Task: estimate the DFT (r2SCAN) result for LuHfN2 (R-3m).
Answer: V/N 12.3 Å³/atom

Task: estimate the DFT (r2SCAN) result for Nb3BaS6 (P-62m).
Answer: V/N 23.2 Å³/atom

Task: estimate the DFT (r2SCAN) result for WTaC2 (Imm2).
Answer: V/N 10.9 Å³/atom

Q: What does DFT (r2SCAN) give for PdBaF5 (C2/c)?
A: The V/N is 14.7 Å³/atom.

Q: What does DFT (r2SCAN) give for CaMg4PdCd (Cmcm)?
A: The V/N is 22.2 Å³/atom.

Q: What does hybrid DFT (HSE06) give for FeBiO3 (Cc)?
A: The V/N is 13.7 Å³/atom.
Experiment gives FeBiO3 (R3c) a volume of 12.46 Å³/atom (298 K, diffraction).

Q: What does DFT (r2SCAN) give for Ag9Ti4C3 (R-3m)?
A: The V/N is 15.0 Å³/atom.

Task: estimate the DFT (r2SCAN) result for AlInAg2Se4 (I-4).
Answer: V/N 26.3 Å³/atom